First-principles data

The (110) face of MnFe (Pm3̄m) (slab thickness = 5.9 Å) was studied in MEAM (force field), where its surface energy equals 1.86 J m⁻².

Within DFT (PBEsol), a slab model of the (001) surface of Ta₂NbSi₆ (~13 Å slab cut parallel to {0001} of the hexagonal parent structure, with Hf occupying the outermost Ta sites) is found to have a computed band gap of 0.00 eV.

Experimentally, ZrO2 (amorphous) has a mean surface energy of 0.7 J/m² (surface enthalpy, derived from calorimetric data). Within MACE-MPA-0 (machine-learned potential), the (010) face of ZrO₂ (Pnma) (slab thickness = 4.0 Å) is found to have a surface energy of 0.57 J m⁻².

Experiment gives WS2 (single layer, P63/mmc) a hole mass of 0.4 m_e (monolayer, film, 110 K, ARPES). Within DFT (r2SCAN), 2H-WS₂ is found to have a directional harmonic mean hole mass ⟨1/m_h*⟩⁻¹ of 0.654 m₀.

IrPtCo2Ni4Si8 (Cm) was studied in GFN1-xTB (tight binding) (remark: doubtful: it relaxed to a cell whose proportions differ from the given one's by over 8%), where its cell volume per atom equals 13.9 Å³ per atom.

A slab model of the (001) surface of PbS (thickness ~15 Å, Sn replacing the outermost Pb atoms) was studied in DFT-LDA, where its computed lowest direct band-gap energy E_dir equals 0.461 eV.

The P_S defect (site 7 of 7) in Mo₂Ta₂S₇Se (P3m1) (sublattice concentration 1/21) was studied in PBE+D3(BJ), where its a-axis lattice constant equals 3.241 Å, its unit-cell edge length c equals 24.20 Å, its ⟨d_NN⟩ (dopant site, 3-fold coordination) equals 2.442 Å and its volume change per atom equals 0.019 %.

The (001) face of perovskite BaZrS₃ (Pnma) (slab thickness = 10.4 Å) was studied in DFT (PBEsol), where its valence band maximum below the vacuum level equals 5.81 eV.

Within DFT (r2SCAN), TaVN₂ (Imm2) is found to have a computed band gap of 0.00 eV.

The Ge_Ga defect (site 1 of 5) in Ga₅AlAs₆ (P3m1) (sublattice concentration 1/15) was studied in PBE+D3(BJ) (remark: doubtful: it includes the strain energy of another functional's geometry), where its substitution energy equals 1.10 eV.

Within DFT-LDA, the (001) face of pyrite-type ZnS₂ (slab thickness = 12.0 Å) (remark: doubtful: it includes the strain energy of another functional's geometry) is found to have a surface energy of 0.48 J m⁻².

A slab model of the (100) surface of Y₃Au₂ (thickness ~8 Å, Pt replacing the outermost Au atoms) was studied in DFT (r2SCAN), where its mean density of states in a window of roughly ±0.2 eV centred on E_F equals 0.973 states/eV per atom.